(112̄0) Si₅C₃ surface [P3m1, No. 156], 7.9 Å thin film
functional: HSE06 hybrid DFT
density of states within about 0.2 eV of the Fermi energy: 0.193 states/eV per atom

Ba₂Mg₄In₃Ga [P4̄m2, No. 115]
functional: r2SCAN meta-GGA
density of states within about 0.4 eV of the Fermi energy: 0.589 states/eV per atom

TaPt₂ [Cmcm, No. 63]
functional: r2SCAN+rVV10
density of states within about 0.2 eV of the Fermi energy: 0.349 states/eV per atom

YAg2In [Fm-3m], (110) surface, 4.9 Å film
functional: HSE06 hybrid DFT
calculated electronic band gap: 0.0 eV

Ta₅Sb₄ [I4/m, No. 87], neutral V_Ta (12-fold site), supercell size: 27 atoms
functional: r2SCAN+SOC
density of states within about 0.4 eV of the Fermi energy: 0.426 states/eV per atom

BaAuZnIn [R3m, No. 160], Ge_In, on 1 of 8 sublattice sites
functional: PET-OMat-S (machine-learned potential)
substitution energy: 0.1 eV

(112̄0) SrCaNiZn surface [R3m, No. 160], 6.3 Å thin film
functional: HSE06 hybrid DFT
remark: doubtful: it includes the strain energy of another functional's geometry
surface energy: 0.7 J m-2

Rb2CaSn2Se4 [C2/m], (100) surface, 7.7 Å film
functional: SevenNet-0 (machine-learned potential)
surface energy: 0.1 J m-2

MoCr₈, slab model of the (101) surface, approx. thickness: 8 Å, orientation: {310} (parent cubic basis)
functional: DFT (PBEsol)
unit cell dimension a: 8.570 Å
b-axis lattice constant: 9.034 Å
average nearest-neighbor distance ⟨d_NN⟩: 2.301 Å
out-of-plane distance between the outermost atoms: 6.873 Å

chalcopyrite-type zinc silicon phosphide, Na_Zn, on 1 of 8 sublattice sites
functional: DD-r2SCANH
calculated largest E_g near the Fermi energy: 1.313 eV
calculated energy gap between occupied and unoccupied states: 0.000 eV
total magnetization of the cell: 1 μB
max. atomic spin moment m_s: 0.110 μB
experimental value: undoped ZnSiP2 (I-42d): band gap = 2.2 eV (approximate value)

(110) Nb₃Ru surface [Cmcm, No. 63], 10.4 Å thin film
functional: r2SCAN meta-GGA
average nearest-neighbor distance ⟨d_NN⟩: 2.658 Å
vertical distance between the film's topmost and bottommost nuclei: 9.101 Å
shortest nearest-neighbor distance: 2.511 Å

rhombohedral perovskite LaNiO₃, Rh_Ni, 12.5% Rh doping
functional: r2SCAN meta-GGA
unit cell dimension a: 5.500 Å
unit cell dimension c: 13.12 Å
average distance from the dopant site to its 6 nearest neighbors: 1.996 Å
relative change in volume per atom: 3.072 %

BeAg₂SiS₄ [I4̄, No. 82], In_Si, on 1 of 5 sublattice sites
functional: rev-vdW-DF2
remark: doubtful: it includes the strain energy of another functional's geometry
substitution energy: 1.4 eV

Sn₅Ge₃Si₄ [Pm, No. 6], Ga_Si (next to 2 Ge and 2 Si), on 1 of 8 sublattice sites
functional: r2SCAN+SOC
substitution energy: -0.3 eV

MgCd₃Te₃Se [R3m, No. 160]
functional: r2SCAN meta-GGA
compression modulus: 42 GPa

CaAuBi [R3̄m, No. 166], neutral Au_Bi, supercell size: 24 atoms, reference: pure elements
functional: rSCAN
remark: doubtful: it includes the strain energy of another functional's geometry
E_form: 0.6 eV

B₆P₂AsSb₃ [P3m1, No. 156], neutral P_As, supercell size: 48 atoms
functional: r2SCAN+rVV10
calculated largest E_g near the Fermi energy: 0.458 eV
calculated energy gap between occupied and unoccupied states: 0.458 eV

BaLaAu₄ [I4̄m2, No. 119]
functional: DFT (PBEsol)
density of states within about 0.4 eV of the Fermi energy: 0.517 states/eV per atom

(110) MnCu₃Al₄ surface [P4/mmm, No. 123], 4.1 Å thin film
functional: DFT (PBEsol)
density of states within about 0.2 eV of the Fermi energy: 0.427 states/eV per atom
max. atomic spin moment m_s: 3.045 μB

PtCu₄ [I4/m, No. 87]
functional: DFT (PBEsol)
lowest zone-centre optic mode frequency (negative when imaginary): 135.8 cm⁻¹

Ti7Al [Fm-3m], Ga substituting for Al, 1 in 4
functional: DFT-LDA
density of states within about 0.4 eV of the Fermi energy: 1.536 states/eV per atom

Te2O3F2 [P-1]
functional: HSE06+D3
unit cell dimension a: 5.225 Å
b-axis lattice constant: 6.234 Å
unit cell dimension c: 6.984 Å
experimental value: a = 5.153, b = 6.257, c = 6.888 Å (single crystal, single-crystal X-ray diffraction, on the paper's own axes)

MgAgSn [I4/mmm, No. 139], neutral V_Sn, supercell size: 30 atoms, reference: pure elements
functional: SevenNet-0 (machine-learned potential)
E_form: 0.5 eV

Fr₂ScTlBr₆ [Fm3̄m, No. 225], I_Br, on 1 of 24 sublattice sites
functional: r2SCAN meta-GGA
calculated largest E_g near the Fermi energy: 3.097 eV
calculated energy gap between occupied and unoccupied states: 3.097 eV